Computed values

1. Pb3Ge2HgTe6 [No. 12]: MACE-MPA-0 (machine-learned potential) (remark: without LO-TO splitting) ω_max(Γ) 123 1/cm
2. CaAg2In [Fm-3m], at 1.5 GPa: PET-MAD-S 1.6 (machine-learned potential) (remark: without LO-TO splitting) ω_max(Γ) 206 1/cm
3. bismuth(III) telluride (Bi2Te3) [No. 167]: r2SCAN meta-GGA (remark: without LO-TO splitting) ω_max(Γ) 126 1/cm; vs expt.: Bi2Te3 (R-3m): highest zone-centre phonon = 134 cm⁻¹ (single crystal, 298 K, A1g Raman mode, bulk, Raman spectroscopy)
4. CaZn2GaAl [No. 119]: DFT (PBEsol) (remark: without LO-TO splitting) ω_max(Γ) 246 1/cm
5. Ga2Sc3N5 [No. 160], cell parameters taken from Ga2Al3N5: r2SCAN meta-GGA (remark: without LO-TO splitting) ω_max(Γ) 900 1/cm
6. Zn4SSe3 [P3m1], -1% biaxial strain in the (0001) plane: DFT (PBEsol) (remark: without LO-TO splitting) ω_max(Γ) 317 1/cm
7. ZnInGaS4 [No. 82]: HSE06 hybrid DFT (remark: without LO-TO splitting) ω_max(Γ) 361 1/cm
8. K2Li3I5 [C2/m], +3.6% shear strain between [001] and [010]: DFT (PBEsol) (remark: without LO-TO splitting) ω_max(Γ) 317 1/cm
9. NbRuNiAl [No. 119]: SevenNet-l3i5 (machine-learned potential) (remark: without LO-TO splitting) ω_max(Γ) 304 1/cm
10. BaCu2O2 [No. 141], 6 GPa: DFT (PBEsol) (remark: without LO-TO splitting) ω_max(Γ) 626 1/cm
11. mercury(I) iodide (HgI) [No. 67]: optB88-vdW (remark: without LO-TO splitting) ω_max(Γ) 117 1/cm; vs expt.: HgI (I4/mmm): highest zone-centre phonon = 194 cm⁻¹ (Raman and infrared spectroscopy)
12. CoMn [Pm-3m]: MACE-MPA-0 (machine-learned potential) (remark: without LO-TO splitting) ω_max(Γ) 212 1/cm
13. YZrCu2 [No. 225]: HISS (remark: doubtful; without LO-TO splitting) ω_max(Γ) 193 1/cm
14. CdSrMgMoO6 [F-43m]: r2SCAN meta-GGA (remark: without LO-TO splitting) ω_max(Γ) 868 1/cm
15. TlRbBi2S4 [No. 5], cell parameters taken from CsRbBi2S4: r2SCAN meta-GGA (remark: without LO-TO splitting) ω_max(Γ) 302 1/cm
16. InGa3Al2N6 [No. 8]: HSE06 hybrid DFT (remark: without LO-TO splitting) ω_max(Γ) 767 1/cm
17. In4AlN5 [I-4m2]: GFN1-xTB (tight binding) (remark: without LO-TO splitting) ω_max(Γ) 459 1/cm
18. Hf3WAl2 [No. 164]: MACE-MPA-0 (machine-learned potential) (remark: without LO-TO splitting) ω_max(Γ) 287 1/cm
19. TaNb2Co2Mo [No. 65], cell parameters taken from TaNb2W2Mo: DFT (PBEsol) (remark: without LO-TO splitting) ω_max(Γ) 184 1/cm
20. GeIBr2 [No. 12], 8 GPa: PET-OMat-S+D3(BJ) (machine-learned potential) (remark: without LO-TO splitting) ω_max(Γ) 328 1/cm
21. magnesium silicon arsenide (MgSiAs2) [No. 8]: DFT (PBEsol) (remark: without LO-TO splitting) ω_max(Γ) 420 1/cm
22. CaCdAg4S4 [No. 12]: DFT-LDA (remark: without LO-TO splitting) ω_max(Γ) 281 1/cm
23. NiV2Te4 [No. 12]: DFT (PBEsol) (remark: without LO-TO splitting) ω_max(Γ) 287 1/cm
24. Co3Si [No. 194]: r2SCAN meta-GGA (remark: without LO-TO splitting) ω_max(Γ) 373 1/cm
25. NiPtAl2 [P4/mmm]: DFT (PBEsol) (remark: without LO-TO splitting) ω_max(Γ) 343 1/cm
26. HgBe3S2Se2 [No. 25]: DFT (PBEsol) (remark: without LO-TO splitting) ω_max(Γ) 594 1/cm
27. chalcopyrite copper gallium telluride [No. 122], [100] axis strained uniaxially by +2%: PET-OMat-S (machine-learned potential) (remark: without LO-TO splitting) ω_max(Γ) 194 1/cm
28. InAl3Sb4 [P3m1], +3% biaxial strain in the (11-20) plane, other dimensions held: PBE0 (remark: without LO-TO splitting) ω_max(Γ) 308 1/cm
29. In4Ga3P3As4 [No. 160], +3% strain along [0001], no Poisson relaxation: DFT (PBEsol) (remark: without LO-TO splitting) ω_max(Γ) 334 1/cm
30. AuIn2 [Fm-3m], -1.6% uniaxial strain along [111]: DFT (PBEsol) (remark: without LO-TO splitting) ω_max(Γ) 125 1/cm
31. Sb2Se2Te [No. 160], -3% strain along [0001], no Poisson relaxation: r²SCAN+D3(BJ) (remark: without LO-TO splitting) ω_max(Γ) 196 1/cm
32. SrThBr6 [No. 12]: r²SCAN+D3(BJ) (remark: without LO-TO splitting) ω_max(Γ) 190 1/cm